DFT results

With PBEsol, we obtain for Ge2MgO7Sr2 melilite a formation energy of -2.5 eV atom⁻¹.
With LDA, we obtain for tetragonal PdRu2Si3 (P4mm) a formation energy of -0.5 eV atom⁻¹.
Calculations on orthorhombic AgLi2Sb (Cmcm) with PBEsol+D3 yield a formation energy of -0.4 eV atom⁻¹.
With PBE, we obtain for monoclinic ordered Zr0.5Ti0.5Si2 (C2/m) (remark: doubtful: it includes the strain energy of another functional's geometry) a formation energy of -0.6 eV atom⁻¹.
Calculations on trigonal ordered Sn0.5Ge0.5Pb2 (P3m1) with PBE yield a formation energy of 0.2 eV atom⁻¹.
Calculations on rhombohedral Bi2STe2 (R3m) with PBE+D3(BJ) yield a formation energy of -0.3 eV atom⁻¹.
Calculations on rhombohedral HfSSe (R3m) with PW91 (remark: doubtful: it includes the strain energy of another functional's geometry) yield a formation energy of -1.3 eV atom⁻¹.
Calculations on monoclinic AsPS3 (C2/m) with PET-OMAD-S+D3(BJ) (machine-learned potential) yield a formation energy of -0.2 eV atom⁻¹.
With PBE+U, we obtain for La4Ti2VO12 (P-1) a formation energy of -3.6 eV atom⁻¹.
Calculations on W3Co3Ge2Si (P-62m) with LDA (remark: doubtful: it includes the strain energy of another functional's geometry) yield a formation energy of -0.1 eV atom⁻¹.
Calculations on α-CsPbI3 (Pm-3m) with vdW-DF-cx yield a formation energy of -1.4 eV atom⁻¹. Measurements on CsPbI3 (Pnma) find a formation enthalpy of -538.9 kJ/mol (solution calorimetry in DMSO).
Calculations on PdPtSe2 (R3m) with optB88-vdW yield a formation energy of -0.2 eV atom⁻¹.
With LAK, we obtain for rhombohedral Nb4Te3 (R-3m) (remark: doubtful: it includes the strain energy of another functional's geometry) a formation energy of 0.2 eV atom⁻¹.
Calculations on WC-type NNb with SevenNet-l3i5 (machine-learned potential) yield a formation energy of -1.1 eV atom⁻¹. In the lab, NNb (phase not stated) shows a formation enthalpy of -59 kcal/mol (298 K).
With AM05, we obtain for rhombohedral BiCuTe2 (R3m) (remark: doubtful: it includes the strain energy of another functional's geometry) a formation energy of 0.1 eV atom⁻¹. In the lab, BiCuTe2 (phase not stated) shows a formation enthalpy of -61.3 kJ/mol (298 K, EMF).
Calculations on orthorhombic AuPdTa2 (Pmmm) with PBEsol (remark: doubtful: it includes the strain energy of another functional's geometry) yield a formation energy of -0.2 eV atom⁻¹.
Calculations on rhombohedral ordered Hg0.5Zn0.5S0.5Se0.5 (R3m) with PBEsol yield a formation energy of -0.4 eV atom⁻¹.
Calculations on Zr4S5Se3 (Pm) with PBE+D3(BJ) yield a formation energy of -1.4 eV atom⁻¹.
Calculations on rhombohedral CHfN4Zr4 (R-3m) with MACE-MPA-0 (machine-learned potential) yield a formation energy of -1.6 eV atom⁻¹.
Calculations on orthorhombic CN2NbV2 (Immm) with PBEsol yield a formation energy of -1.0 eV atom⁻¹.
With TPSS, we obtain for LiScN2I2 (P21/c) (remark: doubtful: it includes the strain energy of another functional's geometry) a formation energy of -0.8 eV atom⁻¹.
Calculations on tetragonal AsCuSe2 (P-4m2) with PBEsol yield a formation energy of 0.0 eV atom⁻¹. Experiment gives AsCuSe2 (phase not stated) a formation enthalpy of -73.8 kJ/mol (298 K, EMF).
With PBEsol, we obtain for monoclinic B4Co2NiPt (Pm) a formation energy of -0.3 eV atom⁻¹.
With PBEsol, we obtain for trigonal K2NaNb3S9 (P3m1) a formation energy of -1.0 eV atom⁻¹.